Crystal	Space group	Case	Method	Remark	Result	experiment
YCd2SbO6	R3	-	GGA-PBEsol	-	ε(0) 16.6	-
Y2Sc3AgSe8	R3m	-	DD-RSH-CAM+SOC	-	calculated lowest direct band-gap energy E_dir 2.566 eV	-
MgYNO	P4/mmm	-	LDA	-	min. optical phonon freq. at Γ (imag. as negative) -64.17 cm^-1	-
GeGa2O4	Ama2	+2% biaxial strain in the (010) plane	MACE-MPA-0 (machine-learned potential)	-	strain energy 4.442 meV atom⁻¹; mean biaxial stress (tension positive) 2.286 GPa	-
NbPd2Zn3	P4mm	-	r²SCAN	-	atomic volume 14.7 Å3/atom	-
AuAgSn4	P4/mmm	-	PET-MAD-S 1.6 (machine-learned potential)	-	atomic volume 25.6 Å3/atom	-
AcBr2I	Cmcm	+1% uniaxial strain along [010]	GGA-PBEsol	-	calculated lowest direct band-gap energy E_dir 2.903 eV	-
Li2TlAsS4	I-42m	-	LDA	-	E_f -0.71 eV per atom	-
CdHfN2	I-42d	on the lattice of ZnHfN2	GGA-PBEsol	without LO-TO splitting	highest phonon wavenumber at q = 0 (without LO–TO splitting) 844 cm^-1	-
YNiBi	P63/mmc	-	GGA-PBEsol	-	min. optical phonon freq. at Γ (imag. as negative) -102.7 cm^-1	-
HgTe	P42/mnm	+1% biaxial strain in the (001) plane	optPBE-vdW	-	atomic volume 40.0 Å3/atom	unstrained HgTe (F-43m): volume 33.85 Å³/atom (diffraction)
BaCa3Pd	I4mm	-	r²SCAN	-	E_f -0.30 eV per atom	-
Mg2GeO4	Imma	+2% uniaxial strain along [001]	r²SCAN	-	calculated Eg 3.78 eV	Mg2GeO4 (spinel, Fd-3m): optical gap 5.1 eV (film, spectroscopic ellipsometry)
Ti2Se	P63/mmc	-1.2% biaxial strain in the (0001) plane	r²SCAN	-	(0001) out-of-plane strain 0.741 %	-
NiAg3In2	P2/m	-	HSE	-	mean density of states in a window of roughly ±0.2 eV centred on EF 0.269 states/eV per atom	-
Sr2AsCl	R-3m	-	AM05	-	hole effective mass mh* harmonically averaged over directions 0.600 m_e; polycrystalline shear modulus in the Voigt-Reuss-Hill approximation 19.82 GPa; Young's modulus (Voigt–Reuss–Hill average) 49.40 GPa; c11 66.53 GPa; c12 20.89 GPa	-